Computed values

crystal; space group; case; method; remark; result; experiment
TaW2N3; #155; biaxially strained by +1% in the (0001) plane; TPSS; -; calculated energy gap 0.00 eV; -
GaIn2B3Sb6; #156; -; SCAN; doubtful: it includes the strain energy of another functional's geometry; heat of formation 0.37 eV/atom; -
Nb4AsP3; #5; -; AM05; -; near-Fermi-level density of states (DOS, window half-width ≈ 0.4 eV) 0.278 states/eV per atom; -
Sc2ZnGeO6; #187; lattice parameters set to Sc2ZnSiO6 values; DFT-PBEsol; doubtful; average Ge-site bond length (2 nearest neighbors) 1.787 Å; -
Au3CuSn4; #51; +2% strain applied along the [001] axis; revPBE; -; near-Fermi-level density of states (DOS, window half-width ≈ 0.4 eV) 0.361 states/eV per atom; -
ThPt; Cmcm; -; DFT-r2SCAN; -; heat of formation -1.32 eV/atom; -
Pt3Se4S2; #146; biaxially strained by -1% in the (0001) plane; PBE+D3(BJ); -; volume per atom 18.9 A^3/atom; -
BN; #216; -; DFT-PBEsol; doubtful: it includes the strain energy of another functional's geometry; structural energy difference relative to the P-6m2 form -34.13 meV/atom; -
wurtzite AlSb; #186; -; DFT-HSE06; -; calculated energy gap 1.49 eV; AlSb (F-43m): band gap 1.6 eV (300 K)
Ga5P2As3; #44; -; HSEsol; -; calculated energy gap 1.81 eV; GaAs0.6P0.4 (alloy, F-43m): band gap 1.91 eV (300 K)
In4P3As; Cm; +0.5% biaxial strain in the (001) plane; DFT-r2SCAN; -; volume per atom 26.6 A^3/atom; -
RuRhAl2; #123; -1% strain applied along the [110] axis; MACE-MPA-0 (machine-learned potential); without LO-TO splitting; ω_max(Γ) 361 1/cm; -
Ru2PdNiSi4; Pm; -; DFT-PBEsol; -; heat of formation -0.64 eV/atom; -
KAlRu2O6; #44; -; DFT (LDA); doubtful: the average over energy may be far from the value at the Fermi level itself, and can even change the other way; near-Fermi-level density of states (DOS, window half-width ≈ 0.2 eV) 0.655 states/eV per atom; -
B2AlP2As; #156; -1.2% strain applied along the [0001] axis; PET-MAD-S 1.6 (machine-learned potential); without LO-TO splitting; ω_max(Γ) 765 1/cm; -
IrPt; #12; -; DFT-r2SCAN; -; "near-Fermi-level density of states (DOS, window half-width ≈ 0.2 eV) 1.230 states/eV per atom; ⟨v_F⟩ 3.999 10⁵ m/s"; -
W3MoSe8; -; free-standing 2D crystal, lattice parameters set to W3MoS8 values; HSE06@PBE; -; calculated minimum direct band gap 1.878 eV; -
Sr3ZrSn2O9; #25; -; DFT-r2SCAN; doubtful; lowest Γ-point phonon frequency excluding acoustic modes (imaginary reported as negative) 42.90 1/cm; -
Cu2NiSn; #38; biaxially strained by +1% in the (001) plane; DFT-PBEsol; -; volume per atom 13.4 A^3/atom; unstrained Cu2NiSn (Fm-3m): volume 13.26 Å³/atom (diffraction)
Ti2Pt2SiGe; #115; -3.6% strain applied along the [100] axis; DFT-HSE06; -; calculated minimum direct band gap 1.411 eV; -
GeSi3; #8; +1% strain applied along the [001] axis; RPBE; -; reciprocal of the direction-averaged inverse hole effective mass 0.263 m0; -
CuAu-ordered InGaP2; P-4m2; -1% biaxial strain in the (001) plane; DFT-PBE; doubtful; mean electronic dielectric constant ε_∞ 11.46; -
HfZr4TiN6; #8; biaxially strained by -3.6% in the (100) plane; DFT-r2SCAN; -; calculated energy gap 0.00 eV; -
InGa2N3; #146; biaxially strained by -1.2% in the (0001) plane; PBE0@PBE; -; calculated minimum direct band gap 2.425 eV; -
Sn4Si4C5Ge3; #156; biaxially strained by -2.4% in the (0001) plane; rev-vdW-DF2; doubtful; strain-induced change in total energy 15.21 meV/atom; -
anatase-type SnO2; -; -; DFT-PBE; -; calculated energy gap 1.59 eV; SnO2 (P42/mnm): band gap 3.5 eV (n-type electrode)
Ni3Pt; #221; lattice parameters set to Ni3Fe values; DFT-PBEsol; -; "near-Fermi-level density of states (DOS, window half-width ≈ 0.2 eV) 1.528 states/eV per atom; Hill shear modulus 143.6 GPa; Young's modulus (Voigt–Reuss–Hill average) 381.5 GPa; elastic constant C11 484.0 GPa; elastic constant C12 314.7 GPa; elastic constant C44 204.5 GPa"; -
AuCo2Sn; P-6m2; spins alternating (0001) planes; DFT-PBEsol; -; "maximum site-projected spin moment 0.000 μ_B; relative energy (reference: run with ferromagnetic initial moments) 113.7 meV per Co atom"; -
NbW2MoSe8; #25; under biaxial strain of +1.5% in the (010) plane, other dimensions fixed; GFN1-xTB (tight binding); -; "strain-induced change in total energy 4.529 meV/atom; average of the two in-plane principal stresses (tension taken as positive) 2.378 GPa"; -
IrPdGe; #129; -; DFT-PBEsol; -; near-Fermi-level density of states (DOS, window half-width ≈ 0.2 eV) 0.692 states/eV per atom; -
GeTeO4; #65; -; TPSS; -; calculated minimum direct band gap 1.701 eV; -
Ti2Mo2CN; I-4m2; +2.4% biaxial strain in the (100) plane; DFT-r2SCAN; -; "near-Fermi-level density of states (DOS, window half-width ≈ 0.2 eV) 0.745 states/eV per atom; strain-induced change in total energy 15.69 meV/atom; average of the two in-plane principal stresses (tension taken as positive) 8.358 GPa"; -